Calculated properties

We ran at 0 K, r2SCAN on Li4BiInO6 (C2) and found that its max. clamped EO coefficient rij is 0.98 pm/V, its maximum clamped n³r/ε (ε along the applied field) is 0.26 pm/V and its clamped n³r along the optimal direction is 7.2 pm/V. When NbAu₃ (103) (P4/mmm, tetragonal) is calculated with r2SCAN+rVV10, the surface energy γ is 1.69 J/m2. We ran r2SCAN+U on NiTeO₄ (P2₁/c, monoclinic) (remark: without scattering by spins) and found that its r2SCAN+U phonon thermal conductivity in the a direction at 300 K from Boltzmann transport theory is 15.88 W m⁻¹ K⁻¹, its lattice thermal conductivity along the b axis at 300 K (BTE, r2SCAN+U) is 16.92 W m⁻¹ K⁻¹, its κL along c at 300 K (r2SCAN+U, phonon BTE) is 24.33 W m⁻¹ K⁻¹, its phonon thermal conductivity κph in the direction where it is highest, from the Boltzmann equation with r2SCAN+U at 300 K is 25.91 W m⁻¹ K⁻¹ and its κl,avg (300 K, isotopically pure, BTE, r²SCAN+U) is 20.08 W m⁻¹ K⁻¹. We ran DFT (r2SCAN) on ErCu₂Ga₂ (P4/nmm, tetragonal) and found that its CIELAB a* − b* is -3.8. When In2SnTe (I-42d) is calculated with hybrid DFT (HSE06), the calculated minimum vertical gap between the valence and conduction bands is 0.23 eV and the calculated Eg^SOC is 0.00 eV. We ran r2SCAN+rVV10 on celestine (SrSO₄) (Pnma, orthorhombic) and found that its bulk modulus B0 is 72 GPa. When it is measured, the bulk modulus is 82 GPa. We ran r2SCAN+rVV10 on Ca₈PbBi₅ (I-4, tetragonal) and found that its volume per atom is 31.8 Å³/atom. We ran DFT (r2SCAN) on Ag₂MgGeTe₄ (I-4, tetragonal) and found that its formation enthalpy is -0.33 eV atom⁻¹. When HoAu₃Ga₇ (10-11) (R-3c, rhombohedral) is calculated with r2SCAN+rVV10, the surface energy γ is 1.22 J/m2. When BaTa₂O₃(PO₄)₂ (R-3c, rhombohedral) (temperature: 300) is calculated with hybrid DFT (HSE06), the BTE-calculated κ_latt in the direction of easiest heat flow at 300 K (DFT-HSE06) is 1.41 W m⁻¹ K⁻¹, the HSE06-BTE average κ_lat at 300 K with no isotope scattering is 1.25 W m⁻¹ K⁻¹, the four-phonon scattering fraction for heat-carrying phonons at 300 K (BTE, HSE06) is 24.0 %, the thermal-conductivity-weighted median phonon mean free path at 300 K from HSE06 BTE calculations is 2.2 nm, the a-axis lattice thermal conductivity at 300 K (BTE, HSE06) is 1.41 W m⁻¹ K⁻¹ and the HSE06 phonon thermal conductivity in the b direction at 300 K from Boltzmann transport theory is 1.41 W m⁻¹ K⁻¹. We ran r2SCAN with the gap of HSE06, with independent particles on Tl₂CuBr₄ (P4/mmm, tetragonal) and found that its Im(ñ) of the film at 193 nm is 1.43 and its refractive index n of the film at 193 nm is 2.33. We ran DFT (r2SCAN) on Mg₂CoZn₃ (11-20) (R-3m, rhombohedral) and found that its surface energy γ is 1.33 J/m2. When LiY₂AlO (P4/mmm, tetragonal) is calculated with DFT (r2SCAN), the formation enthalpy is -1.50 eV atom⁻¹. We ran Boltzmann equation in the hybrid HSE06 on Cd₃InAlO₆ (R3m, rhombohedral) (temperature: 300) and found that its direction-averaged lattice thermal conductivity κ_lat at 300 K from the HSE06 phonon BTE is 7.57 W m⁻¹ K⁻¹, its min. principal κL (300 K, BTE, HSE06) is 3.34 W m⁻¹ K⁻¹, its ratio of largest to smallest principal lattice thermal conductivity at 300 K from the phonon Boltzmann equation at the HSE06 level is 2.90, its average phonon broadening relative to mode frequency at 300 K from the BTE with the HSE06 hybrid functional is 2.30 % and its coherence fraction κC/κL at 300 K (HSE06, BTE) is 3.25 %. We ran DFT (r2SCAN) on CsGaS₂-mC16 (010) and found that its surface energy γ is 0.11 J/m2. When AgScSeS (P3m1, trigonal) is calculated with DFT (r2SCAN), the calculated Eg is 1.56 eV. We ran DFT (r2SCAN) on Zr4Zn2O (P4/mmm) and found that its crystallographic density Dx is 7.00 g/cm³, its energy relative to competing phases is 55 meV/atom, its cohesive energy Ec is 5.07 eV atom⁻¹ and its Fermi-level density of states is 0.55 per eV per atom. When monoclinic ZnWO₄ is calculated with Boltzmann equation in the hybrid HSE06, the coherence fraction κC/κL at 300 K (HSE06, BTE) is 9.97 %, the ratio of largest to smallest principal lattice thermal conductivity at 300 K from the phonon Boltzmann equation at the HSE06 level is 2.85, the min. principal κL (300 K, BTE, HSE06) is 1.94 W m⁻¹ K⁻¹, the average phonon broadening relative to mode frequency at 300 K from the BTE with the HSE06 hybrid functional is 2.89 %, the direction-averaged lattice thermal conductivity κ_lat at 300 K from the HSE06 phonon BTE is 3.66 W m⁻¹ K⁻¹ and the HSE06 mean lattice thermal conductivity κ_lat at 300 K including boundary scattering in 20 nm grains is 2.37 W m⁻¹ K⁻¹. In the lab, ZnWO4 (P2/c) shows a thermal conductivity of 3.17 W/(m K) (along b, 300 K, steady-state longitudinal heat flow). We ran hybrid DFT (HSE06) on SbAsSe₃ (P2₁/c, monoclinic) and found that its calculated Eg is 1.71 eV. When MgGeP2 (I-42d) (temperature: 300) is calculated with hybrid DFT (HSE06), the lattice thermal conductivity along the c axis at 300 K (BTE, HSE06) is 26.34 W m⁻¹ K⁻¹. When PbCu2FeSe4 (I-42m) is calculated with Boltzmann equation in r2SCAN (remark: without scattering by electrons or spins; metallic, and in good metals electrons carry most of the heat; the lattice part leaves out scattering by electrons, so may be too high), the max/min LTC anisotropy at 300 K (DFT-r2SCAN + BTE) is 1.33, the lattice thermal conductivity along the least conductive direction at 300 K (BTE, r2SCAN) is 2.19 W m⁻¹ K⁻¹ and the direction-averaged lattice contribution to the thermal conductivity at 300 K from Boltzmann transport theory at the r2SCAN level is 2.67 W m⁻¹ K⁻¹. We ran DFT (r2SCAN) on LaHfSbO₆ (P312, trigonal) and found that its crystallographic density Dx is 6.84 g/cm³, its energy relative to competing phases is 38 meV/atom and its cohesive energy Ec is 6.27 eV atom⁻¹. When Ag₂ZnSiTe₄ (I-4, tetragonal) is calculated with HSE06+D3, the net magnetization is 0.00 μB/atom. When Mg₁₆Al₁₂Sn (I-43m, cubic) is calculated with DFT (r2SCAN), the calculated Eg is 0.00 eV.